1. AgZn (R-3m): LDA atomic volume 15 Å^3/atom; vs measured: AgZn (Pm-3m): volume = 15.72 Å³/atom (diffraction)
2. GeSi3C3Sn (P3m1), +3% biaxial strain in the (0001) plane: PBEsol+D3 density of states N(E) averaged over approximately EF ± 0.2 eV 0.114 states/eV per atom